DFT results

[PBEsol rigid separation] HfN on 2.5 nm HfO2 and 0.5 nm SiO2, oxygen plane with 3 C, contact plane with 2 Ta and 2 W, second plane with 1 C: work of separation = 8.89 J/m²
[r2SCAN] ScInSe2 (space group R-3m): formation energy = -1.36 eV/atom
[r2SCAN] tetragonal AlPrGe (space group I4_1md) (remark: 4f moments left out): net magnetic moment = 0.00 μB/atom; vs lab value: net moment 0.767 μB/atom (along c, at a low temperature, from the magnetisation, on a single crystal)
[r2SCAN] Cs3Li2Y5O10 (space group R3m): calculated band gap = 2.86 eV
[r2SCAN+rVV10] monoclinic PtRbCsGe (space group P2_1/m): formation energy = -0.31 eV/atom
[VASP (PBEsol)] 4H-SiC grown at T = 2000 °C with anion share 1 and doped with Al to 10^20.2 cm^-3: log10 of the holes per cm³ = 19.77, acceptor level = 0.160 eV, log10 of the compensating charge per cm³ = 16.11, supersaturation = -0.329 eV
[PBE] tetragonal Tl3La5 (space group I4/mcm), (101) slab: surface energy = 0.72 J/m2
[r2SCAN] double perovskite Ca3TeO6: formation energy = -2.62 eV/atom